HfZn3 in I4/mmm by DFT (r2SCAN) → volume 15.9 Å³ per atom
3C-germanium carbide by SCAN → hole mass (harmonic mean over directions) 0.318 m_e
trigonal InGaAl4N6 (indium gallium aluminum nitride) in P3m1, no. 156 by MACE-MPA-0+D3(BJ) (machine-learned potential) → volume 11.4 Å³ per atom
antiperovskite Mn<sub>3</sub>GaC by DFT-PBEsol → density 7.687 g/cm³, mean distance to the nearest neighbour 2.037 Å, lattice constant a 3.762 Å, mean distance from the Ga site to its 12 nearest neighbours 2.660 Å; vs experiment: a = 3.891 Å (polycrystal, X-ray diffraction)
NbMnP in Pnma, [010] axis strained uniaxially by -2% by DFT-PBE → magnetic moment 0.38 μB per atom
SnGeO<sub>4</sub> in Cmmm, (001) biaxial strain, ε = +3% by rev-vdW-DF2 → volume 11.8 Å³ per atom
NaLiTa<sub>2</sub>S<sub>6</sub> in R32, under 15 GPa pressure by PET-OMAD-S+D3(BJ) (machine-learned potential) → volume 16.6 Å³ per atom
TiCoNi<sub>3</sub>Si<sub>10</sub> in R3m by vdW-DF (remark: doubtful: it includes the strain energy of another functional's geometry) → formation energy -0.15 eV per atom
CuSe in F-43m by r2SCAN+D4 → theoretical band gap 0.00 eV
SiO2 in Cc by DFT-PBEsol (remark: doubtful) → hole mass (harmonic mean over directions) 2.507 m_e
ZnTe in P63mc by Stillinger-Weber (force field) (remark: without LO-TO splitting) → highest zone-center phonon 280 cm⁻¹; vs experiment: ZnTe (zinc blende, F-43m): highest zone-centre phonon = 177 cm⁻¹ (single crystal, 300 K, off-resonance Raman)
CsCl-type PdCu, under 6 GPa pressure by revPBE → mean Fermi velocity 3.888 10⁵ m/s
W<sub>3</sub>Re in P2/m by DFT-PBEsol → lattice constant a 2.720 Å, lattice constant b 4.435 Å, lattice constant c 5.193 Å, density 19.86 g/cm³, mean distance to the nearest neighbour 2.707 Å, β of the conventional cell 100.1 °
LiZnSb in P4/nmm by DFT-PBE → volume 21.1 Å³ per atom
WMoTe<sub>4</sub>, free-standing 2D crystal by DFT (LDA) → ionization energy 5.06 eV
Mg<sub>3</sub>PSb in Pmm2 by PET-OMAD-S (machine-learned potential) → lowest optical phonon at the zone centre (negative if imaginary) 70.48 cm⁻¹